Ba5Nb4O15 (P-3m1): calculated and measured properties

Lattice constant c. Calculations give 11.81 Å with HSE06 hybrid DFT, 11.82 Å with r2SCAN meta-GGA, 11.76 Å with r2SCAN+rVV10, 11.89 Å with rVV10, 11.78 Å with AM05, 11.91 Å with DFT (PBE), 11.8 Å with r2SCANh, 11.81 Å with PBE0, 11.78 Å with optB86b-vdW, 11.79 Å with SCAN, 11.59 Å with DFT-LDA, 11.79 Å with r2SCAN+D4, 12.08 Å with BLYP and 11.72 Å with DFT (PBEsol). Measurements give 11.794 Å (powder XRD) and 11.778 Å (5H).

Band gap. Calculations give 2.79 eV with revTPSS, 3.21 eV with r2SCAN meta-GGA, 7.25 eV with CAM-B3LYP, on the r2SCAN structure, 4.80 eV with HISS, on the r2SCAN structure, 2.76 eV with DFT (PBE), 3.89 eV with mTASK, on the r2SCAN structure, 4.15 eV with HSE06 hybrid DFT, 3.52 eV with mBJ, on the r2SCAN structure, 2.73 eV with BLYP, 5.44 eV with QSGW, on the r2SCAN structure, 2.74 eV with DFT (PBEsol), 9.50 eV with LC-ωPBE, on the r2SCAN structure, 5.01 eV with PBE0 and 2.74 eV with DFT-LDA. Experiment gives 3.78 eV (powder, diffuse reflectance) and 3.85 eV (layered perovskite).

Lattice constant a. Calculations give 5.868 Å with LAK, 5.792 Å with PBE0, 5.716 Å with DFT-LDA, 5.805 Å with rev-vdW-DF2, 5.811 Å with revPBE+D3, 5.792 Å with HSE06 hybrid DFT, 5.79 Å with r2SCAN+rVV10, 5.793 Å with r2SCAN+D3, 5.767 Å with DFT (PBEsol), 5.796 Å with MS2, 5.806 Å with revTPSS, 5.811 Å with r2SCAN meta-GGA, 5.78 Å with vdW-DF-cx and 5.845 Å with DFT (PBE). Experiment gives 5.788 Å (5H) and 5.79 Å (Ba5Ta4O15 type).